Computed values

PrAlSn in #109 was studied in SevenNet-0 (machine-learned potential), where its lowest optical phonon frequency at Γ (imaginary shown as negative) equals -28.61 cm^-1. HfTaSe4 in #10 was studied in LAK (remark: doubtful: it includes the strain energy of another functional's geometry), where its heat of formation equals -1.07 eV/atom. beta-Mg3As2 in #164 ((10-10) plane strained biaxially by -2%) was studied in PBEsol, where its calculated bandgap energy equals 0.70 eV. As measured, unstrained Mg3As2 (cubic, Ia-3) has a band gap of 2.6 eV. Within r2SCAN, a sheet of In4TeSeS2 (+1% uniaxial strain in its plane, at right angles to a shortest lattice vector) is found to have an a-axis lattice constant of 4.029 Å, a b of 7.023 Å, an avg. NN distance r_NN of 2.593 Å, a thickness d from the bottommost to the topmost atom of 5.577 Å, a shortest center-to-vertex distance in the Te coordination polyhedron of 2.812 Å and a largest Te–ligand distance in the first coordination shell of 2.828 Å. Within r2SCAN, InNbO4 in #14 is found to have a calculated bandgap energy of 2.77 eV. HfZrS4 in P2/m (-2% biaxial strain in the (100) plane) was studied in PBE0@PBE, where its calculated bandgap energy equals 2.11 eV. Within PBEsol, β-SbO2 in #15 is found to have a calculated bandgap energy of 2.21 eV. As measured, SbO2 (Pna21) has a band gap of 3.26 eV (powder, UV-vis absorption at room temperature). B2 TiCo was studied in r2SCAN+rVV10 (remark: doubtful), where its electron spin polarization in an energy window around E_F equals 66.74 %. Within MACE-MPA-0 (machine-learned potential), In2AlB3N6 in #156 (remark: doubtful: it includes the strain energy of another functional's geometry) is found to have a heat of formation of -0.01 eV/atom. Sr2HfTiO6 in #123 ((001) plane strained biaxially by -2.4%) was studied in PBEsol, where its average in-plane stress (σ_xx + σ_yy)/2 (tensile > 0) equals -11.23 GPa. Within r2SCAN, LiMn2O3 in C2/c (remark: not the ground state) is found to have a net magnetization of 1.50 μB per atom. Within CHGNet 0.3.0 (machine-learned potential), Ni4SiGe3 in #6 ((010) plane strained biaxially by +0.8%) is found to have a strain energy of 0.373 meV per atom and an average in-plane stress (σ_xx + σ_yy)/2 (tensile > 0) of 0.595 GPa. Within PBE, In2GaAl4As7 in #44 is found to have a heat of formation of -0.38 eV/atom. Within r2SCAN, Zn2FeSi in #225 (lattice parameters set to Co2FeSi values) is found to have a near-Fermi-level density of states (DOS, window half-width ≈ 0.2 eV) of 0.414 states/eV per atom, an average electron speed at the Fermi level of 4.666 10⁵ m/s, an electron spin polarization in an energy window around E_F of -35.90 % and a largest atomic spin magnetic moment of 1.796 μB. Within LDA, La2YAlO6 in #12 (lattice parameters set to La2ScAlO6 values) is found to have a harmonic average of the effective mass of holes over crystal directions of 1.309 m_e. Pb2P2O7 in #14 ((001) plane strained biaxially by +4.5%) was studied in GLLB-SC, where its harmonic average of the effective mass of holes over crystal directions equals 1.336 m_e. Within r2SCAN, moissanite-6H (SiC) is found to have a calculated bandgap energy of 2.40 eV. As measured, it has a band gap of 3.03 eV (6H, 0 K, indirect). Within PBEsol, SnGe6Si in #8 ((001) plane strained biaxially by +1.5%) is found to have an a-axis lattice constant of 15.32 Å, a b of 4.123 Å, a unit-cell parameter c of 7.009 Å, a mass density of 4.962 g cm⁻³, an avg. NN distance r_NN of 2.472 Å and a shortest center-to-vertex distance in the Sn coordination polyhedron of 2.555 Å. Within PBEsol, La3Al3N2O6 in #8 (+1.2% [001] uniaxial strain) is found to have an a-axis lattice constant of 12.17 Å, a b of 5.832 Å, a unit-cell parameter c of 7.243 Å, a mass density of 4.923 g cm⁻³, an avg. NN distance r_NN of 1.917 Å and a shortest center-to-vertex distance in the Al coordination polyhedron of 1.687 Å. NaSbF6 in #225 (+1.6% [110] uniaxial strain) was studied in PBEsol (remark: doubtful), where its harmonic average of the effective mass of holes over crystal directions equals 5.344 m_e. Hf3W3Zr2C4 in P3m1 (+3.6% biaxial strain in the (0001) plane) was studied in PBEsol, where its a-axis lattice constant equals 3.256 Å, its unit-cell parameter c equals 19.91 Å, its mass density equals 11.97 g cm⁻³, its avg. NN distance r_NN equals 2.368 Å, its shortest center-to-vertex distance in the Hf coordination polyhedron equals 2.226 Å and its largest Hf–ligand distance in the first coordination shell equals 2.260 Å. YSc2InN4 in P4mm (at 5 GPa) was studied in GW (G0W0 from PBE), where its calculated minimum vertical band gap equals 1.147 eV. Within PBEsol, TaMnB4 in #160 ((0001) plane strained biaxially by +1%) is found to have a near-Fermi-level density of states (DOS, window half-width ≈ 0.2 eV) of 0.403 states/eV per atom, an electron spin polarization in an energy window around E_F of 13.82 %, a largest atomic spin magnetic moment of 1.343 μB, a strain energy of 2.653 meV per atom and an average in-plane stress (σ_xx + σ_yy)/2 (tensile > 0) of 5.560 GPa. Mn2Fe3 in Fmmm was studied in PBEsol, where its net magnetization equals 1.58 μB per atom. Within SCAN, Ti4C3N in #166 (remark: doubtful: it includes the strain energy of another functional's geometry) is found to have a heat of formation of -1.30 eV/atom. Within PBE, Hf2ZrVN4 in #25 (remark: doubtful) is found to have a mass density of 10.27 g cm⁻³, an avg. NN distance r_NN of 2.195 Å, an a-axis lattice constant of 3.173 Å, a b of 4.475 Å, a unit-cell parameter c of 6.322 Å and a mean V-site bond distance (CN = 6) of 2.240 Å. Within LAK, NbTa3Si4 in #47 (remark: doubtful: it includes the strain energy of another functional's geometry) is found to have a heat of formation of -0.19 eV/atom. Within PBE, SiGe2N4 in #6 is found to have a calculated minimum vertical band gap of 2.738 eV. Within PBEsol, Sn3ZnO4 in #221 is found to have a near-Fermi-level density of states (DOS, window half-width ≈ 0.2 eV) of 0.239 states/eV per atom. Within GFN1-xTB (tight binding), SiSn in #221 is found to have a volume of 17.2 Å3/atom. Within PET-OMAD-S (machine-learned potential), Ge3Si3N8 in #146 (+1.5% uniaxial deformation along [0001], cell otherwise fixed) is found to have a strain energy of 3.196 meV per atom and an axial stress under uniaxial loading (tensile positive) of 6.403 GPa. Within PET-OMat-S (machine-learned potential), AuCuSn2 in #187 (-3% [1-100] uniaxial strain) is found to have a volume of 21.4 Å3/atom.